Calculated properties

crystal; space group; case; method; result; experiment
tetragonal Y6SiC2Pb; P4/mmm; -; PET-OMAD-S (machine-learned potential); lowest optical phonon at the zone centre (negative if imaginary) 75.14 cm⁻¹; -
C54-titanium disilicide; -; P = 9 GPa; SevenNet-l3i5 (machine-learned potential); volume 13.4 Å³/atom; TiSi2 (Fddd) at ambient pressure: volume = 14.14 Å³/atom (diffraction)
orthorhombic KScPb2O6; Amm2; -; DFT-PBEsol; formation energy -1.51 eV/atom; -
La2C3; I-43d; -1.6% biaxial strain in the (001) plane; PET-MAD-S 1.6 (machine-learned potential); "energy relative to the unstrained cell 5.421 meV/atom; mean in-plane stress, positive in tension -3.271 GPa"; -